1. Fe3CoNi8 (P2/m), +1.5% biaxial strain in the (010) plane: PBE net magnetic moment 1.25 μB/atom
2. tetragonal scheelite NaO4I, ε_biax = -1.5% in the (001) plane: LDA mean electron effective mass 0.50 m_e
3. ZnReS4 (No. 10): PET-OMat-S (machine-learned potential) bulk modulus 97 GPa
4. Nb4CN3 (No. 12), ordered, space group C2/m: r²SCAN (remark: doubtful: it includes the strain energy of another functional's geometry) energy relative to the Pmm2 order -2.172 meV/atom
5. MgTe (No. 225), pressure: 3 GPa: r2SCAN0 computed smallest direct gap 4.302 eV; vs expt.: MgTe (F-43m) at ambient pressure: band gap = 3.5 eV (quoted in the Experimental column of Table 1)
6. Ge2N2O (No. 36): PBE+rVV10L volume 14.0 Å³/atom; vs expt.: volume = 13.68 Å³/atom (diffraction)
7. CdAl2Se2Te2 (Ama2), C2 order with 50% unlike pairs: HSE06@PBE computed band gap 1.37 eV
8. FeIr3Ni2Si3 (No. 156): MACE-MPA-0 (machine-learned potential) elastic constant C44 29.33 GPa, Poisson's ratio (Hill average) 0.410, longitudinal speed of sound in a polycrystal 4.806 km/s, transverse speed of sound in a polycrystal 1.879 km/s, elastic Debye temperature 262.9 K
9. CaF2 (P42/mnm), at 2.5 GPa: PET-OMat-S (machine-learned potential) enthalpy relative to the fluorite structure 77.44 meV/atom
10. Hf2Se3S, ultrathin sheet: r²SCAN (remark: doubtful: it includes the strain energy of another functional's geometry) formation energy -1.61 eV/atom
11. MnPTe3, ultrathin sheet: PBEsol work function 4.56 eV
12. thenardite (Na2SO4) (No. 70), ε_biax = +3% in the (001) plane: PET-OMAD-S (machine-learned potential) energy relative to the unstrained cell 5.439 meV/atom, mean in-plane stress, positive in tension 2.059 GPa
13. TiTa2CN2 (No. 164): PBE density of states within about 0.2 eV of the Fermi level 0.402 states/eV per atom
14. Ca3PbF8 (No. 221): PBE hole mass (harmonic mean over directions) 2.321 m_e, shear modulus (Hill average) 31.96 GPa, Young's modulus (Hill average) 83.94 GPa, elastic constant C11 136.5 GPa, elastic constant C12 44.24 GPa
15. SnZnSSe, sheet, +2% uniaxial strain in its plane, at right angles to a shortest lattice vector: PET-MAD-S 1.6 (machine-learned potential) (remark: doubtful: it relaxed to a cell whose proportions differ from the given one's by over 8%) energy relative to the unstrained cell 0.368 meV/atom, uniaxial stress, positive in tension 0.107 N/m
16. ZrPbSi2O8 (No. 44), pressure: 5 GPa: revPBE computed band gap 1.37 eV
17. SnO, ultrathin sheet, +2.4% in-plane uniaxial strain perpendicular to the shortest lattice vector, other dimensions fixed: PBE+SOC computed smallest direct gap 3.121 eV
18. Hf3IrSi4 (No. 6), in the unit cell of Ti3IrSi4: PBEsol computed band gap 0.00 eV
19. Ca2SnZrO6 (No. 225), pressure: 10 GPa: PBE0@PBE computed band gap 6.62 eV
20. wurtzite SiC, ε_biax = -1.2% in the (10-10) plane: PBEsol hole mass (harmonic mean over directions) 0.754 m_e, energy relative to the unstrained cell 5.304 meV/atom, mean in-plane stress, positive in tension -6.894 GPa; vs expt.: unstrained SiC (4H, P63mc): hole mass = 1 m_e (300 K)
21. Nb2WCN2 (No. 46): LDA (remark: doubtful: it includes the strain energy of another functional's geometry) formation energy -1.03 eV/atom
22. BiNbO4 (No. 65): optB88-vdW mean electron effective mass 0.57 m_e
23. BiTaC2 (No. 186): PET-OMAD-S+D3(BJ) (machine-learned potential) (remark: doubtful: it relaxed to a cell whose proportions differ from the given one's by over 8%) formation energy 0.83 eV/atom
24. La2TiBiO6 (R3), at 4 GPa: HSE06 largest spin moment on one atom 0.106 μB
25. AlNbN2 (No. 166): MACE-MPA-0 (machine-learned potential) (remark: without LO-TO splitting) highest zone-center phonon frequency 704 cm-1
26. Ba2ZrPbO6 (Fm-3m): PBEsol volume 15.0 Å³/atom
27. Sc3Al2N5 (No. 12), ε_biax = -1.5% in the (100) plane: r²SCAN lattice constant a 10.18 Å, lattice constant b 3.034 Å, lattice constant c 7.415 Å, density 4.287 g/cm³, mean distance to the nearest neighbour 2.098 Å, shortest distance from N to its first shell of neighbours 2.058 Å
28. ScTaO4 (C2/c): PBE formation energy -3.12 eV/atom
29. In4Sb3I3 (No. 10), ε_biax = -2.25% in the (001) plane: WC volume 32.2 Å³/atom
30. HfMoN2 (No. 187), ε_biax = +2.4% in the (11-20) plane: PBEsol density of states within about 0.2 eV of the Fermi level 0.387 states/eV per atom
31. K2NaGaAs2 (Ibam), -2% biaxial strain in the (001) plane: SCAN mean electron effective mass 0.16 m_e
32. InAlN2 (No. 166), in the unit cell of ScAlN2: PBE (remark: without LO-TO splitting) highest zone-center phonon frequency 654 cm-1